[MS2] HgSO4 (mercuric sulfate), Ga(Hg) in a sheet, substitution level 1/4: net spin moment of the cell = 1 μB, largest spin moment on one atom = 0.408 μB
[optB88-vdW] YTiGe [P4/nmm], neutral Y vacancy, 24-atom cell: density of states within about 0.4 eV of the Fermi level = 1.117 states/eV per atom
[PBE+D3] Sb2S3 (antimony sulfide) [R-3m, No. 166], sheet, 2 layers thick: ionization energy = 5.78 eV
[GGA-PBE] Pt3TeS3Se2 [Cm], neutral Se-on-S antisite (site 2 of 3), 27-atom cell, from the pure elements (remark: doubtful: it includes the strain energy of another functional's geometry): formation energy = 0.07 eV
[GGA-PBEsol] Ge3C [P-4m2], (100) surface, 9.1 Å film: work function = 4.60 eV
[GGA-PBEsol] Sn3CGe2 [P3m1, No. 156], (11-20)-oriented surface, 6.1-Å-thick slab: surface energy = 0.40 J/m²
[r2SCAN meta-GGA] MgZnO2 [Pmc21]: calculated widest gap near the Fermi level = 2.649 eV, calculated gap between filled and empty levels = 2.649 eV; vs expt.: MgZnO2 (alloy, P63mc): band gap = 4.5 eV (film)
[HSE06@PBE] ordered In0.25Ga0.75Te [P3m1, No. 156]: calculated widest gap near the Fermi level = 0.677 eV, calculated gap between filled and empty levels = 0.677 eV
[GGA-PBEsol] rock-salt PbSe [Fm-3m], (001) surface, 18.6 Å film (remark: doubtful: it includes the strain energy of another functional's geometry): surface energy = 0.24 J/m²
[r2SCAN meta-GGA] Hf2CN [P-3m1, No. 164], (10-10)-oriented surface, 10.9-Å-thick slab: calculated band gap = 0.00 eV
[GGA-PBE] Mg2GeZnO4 [P2/m, No. 10] (remark: doubtful): electron effective mass = 0.81 electron masses
[GGA-PBE] ordered In0.5Ga0.5N [P3m1, No. 156]: calculated band gap = 0.21 eV; vs expt.: In0.5Ga0.5N (alloy, wurtzite, P63mc): band gap = 1.75 eV (film, 295 K, optical absorption)
[PW91] ZrS (zirconium monosulfide), (110) film, with a thickness of about 8 Å: density of states within about 0.2 eV of the Fermi level = 0.562 states/eV per atom
[GGA-PBE] Ta3SeS3 [Cm]: formation energy = -0.87 eV per atom
[r2SCAN meta-GGA] HfTa2C3 [P-3m1], (10-10) surface, 8.3 Å film: density of states within about 0.2 eV of the Fermi level = 0.305 states/eV per atom
[GGA-PBEsol] Ag-Cu-Sn compound Ag2CuSn [Pmn2_1, No. 31]: density of states within about 0.4 eV of the Fermi level = 0.260 states/eV per atom
[GGA-PBEsol] indium gallium antimonide In2GaSb3 [P3m1, No. 156]: formation energy = -0.09 eV per atom
[GGA-PBEsol] platinum telluride PtTe [R-3m, No. 166], Te(i)⁰, 28-atom host supercell, Pt-rich regime (remark: doubtful: it includes the strain energy of another functional's geometry): formation energy = 2.08 eV
[DFT-LDA] ordered CdSe0.4Te0.6 [Cm, No. 8], (010)-oriented surface, 9.1-Å-thick slab (remark: doubtful: it includes the strain energy of another functional's geometry): surface energy = 0.34 J/m²
[GGA-PBE] ordered Zr0.5Ti0.5O2 [I4_1/a, No. 88], (001)-oriented surface, 7.8-Å-thick slab: electron affinity = 4.32 eV
[WC] yttrium indium nitride YInN2 [R-3m, No. 166], O(i)⁰, 28-atom simulation cell: calculated widest gap near the Fermi level = 1.654 eV, calculated gap between filled and empty levels = 1.654 eV
[SCAN] lithium palladium hydride Li2PdH4 [I4/mmm, No. 139], (101)-oriented surface, 14.7-Å-thick slab: electron affinity = 3.73 eV
[SCAN] Nb3C2N [P6322]: density of states within about 0.4 eV of the Fermi level = 0.417 states/eV per atom
[GGA-PBEsol] D0c AlPt3, V(Al)⁰, 32-atom host supercell, Pt-rich regime: formation energy = 1.22 eV